First-principles data

DFT (PBEsol) predicts that SiS<sub>2</sub> (space group #33) (+1.5% biaxial strain in the (001) plane, other dimensions held) (remark: without LO-TO splitting) has a highest zone-center phonon of 558 cm-1. Measurements on unstrained SiS2 (bulk chain structure of edge-sharing tetrahedra, Ibam) find a highest zone-centre phonon of 630 cm⁻¹ (Raman).
r2SCAN meta-GGA predicts that ordered Ba<sub>0.5</sub>Ca<sub>0.5</sub>NiRuGe<sub>2</sub> (space group #21) (remark: without LO-TO splitting) has a highest zone-center phonon of 284 cm-1.